According to r²SCAN+rVV10, monoclinic Ca4Al2Si2O11 in No. 5 has a shear modulus of 92 GPa and a Young's modulus of 230 GPa.

According to r²SCAN+rVV10, rhombohedral NaMg4P3 in No. 166 has a bulk modulus of 47 GPa.

At the PBE0 level, orthorhombic calcium titanate shows a calculated band gap of 4.68 eV. In experiments on it, the band gap is 3.51 eV (powder, 295 K, UV-vis).

According to phonons alone in r²SCAN, at 300 K, cubic ZrRu3C in No. 221 has a mean free path of electrons at 300 K in r2SCAN of 19.7 nm.

According to HSE06 with spin-orbit coupling, orthorhombic HfSnO4 in No. 65 has an excess of the least direct gap over the band gap by HSE06 with spin-orbit coupling of 0.00 eV and a narrowing of HSE06's band gap by spin-orbit coupling of -0.01 eV.

According to r²SCAN, orthorhombic CdIn2Pb3 in No. 65 has a net moment of 0.00 μB per atom.

At the r²SCAN level, monoclinic Sc4SiS2 in No. 12 shows a width of the hyperbolic range of photon energy of 0.00 eV, a chroma C* of 8, a lightness L* of 73, a redness a* of 3, a yellowness b* of 8 and a least plasma energy over polarisations of 2.07 eV.

At the r²SCAN0, of the electrons alone, at long wavelengths level, double perovskite barium magnesium tungstate shows a birefringence of 0.000 and a refractive index of 1.969.

At the HSE06 level, tetragonal CuGaI4 in No. 112 shows a calculated least direct gap of 2.73 eV.

According to HSE06, monoclinic Rb2InGe4As7 in No. 11 has a calculated band gap of 0.85 eV.

At the r²SCAN level, monoclinic Ca2Pt2In in No. 15 shows a plasma energy in r2SCAN of 2.81 eV, a resistivity at 300 K of a square wire 8 nm wide in r2SCAN of 49.9 μΩ cm, a phonon-limited resistivity at 77 K by Ziman's formula in r2SCAN of 5.87 μΩ cm, a Drude lifetime of the electrons at 300 K in r2SCAN of 20.6 fs, a rise of the phonon-limited resistivity with temperature at 300 K of 0.349 % per K and a ratio of the highest to the lowest resistivity by direction in r2SCAN of 2.50.

According to r²SCAN+U, U3O7F in Amm2 has a net moment of 0.00 μB per atom.

At the HSE06 level, Sr2VO4 in Fd-3m (remark: the magnetic order is undecided) shows a net moment of 0.00 μB per atom.

At the r²SCAN+rVV10 level, tetragonal ordered Mg0.2Zn0.8Te in No. 119 shows an energy of formation of -0.62 eV per atom.

At the r²SCAN+rVV10 level, tetragonal MgBeGe2As4 in No. 82 shows a bulk modulus of 69 GPa.

At the r²SCAN level, orthorhombic BaRh5P2 in No. 71 shows a shear modulus of 62 GPa and a Young's modulus of 164 GPa.

At the rev-vdW-DF2 level, rhombohedral Y8CN3 in No. 166 shows a density of 5.04 g/cm³, an energy above competing phases of 36 meV/atom and a states at Fermi level of 0.77 per eV per atom.

According to PBEsol, orthorhombic HfNiGe in No. 62 has a density of 11.51 g/cm³, an energy above competing phases of -63 meV/atom and a states at Fermi level of 0.15 per eV per atom.

At the r²SCAN level, LaCrO3 in Pnma shows a shear modulus of 98 GPa and a Young's modulus of 250 GPa.

According to Slack's formula on r²SCAN's elastic constants, rock-salt strontium oxide in No. 225 has a lattice thermal conductivity at 300 K by Slack's formula of 37.9 W/(m K). In the lab, SrO (Fm-3m) shows a thermal conductivity of 0.12 W/(cm K) (rocksalt, 298 K).

At the r²SCAN+rVV10 level, monoclinic SrHfSiO5 in No. 15 shows a bulk modulus of 126 GPa.

At the r²SCAN level, orthorhombic scandium monosilicide (ScSi) in No. 62 shows a density of 3.36 g/cm³, an energy above competing phases of 6 meV/atom, a cohesive energy of 5.21 eV/atom and a states at Fermi level of 0.45 per eV per atom. When ScSi (Cmcm) is measured, the density is 3.363 g/cm³ (X-ray).

According to r²SCAN+U, monoclinic NiCrO4·H2O in No. 15 has a free path beyond which half of the heat is carried at 300 K by the Boltzmann equation in r2SCAN+U of 14.3 nm and a share of the heat-carrying phonons' scattering that is by four-phonon collisions at 300 K by the Boltzmann equation in r2SCAN+U of 29.0 %.

At the r²SCAN level, the (10-12) surface of Sc3Hf2Sb3 in P63/mcm shows a surface energy of 1.29 J/m².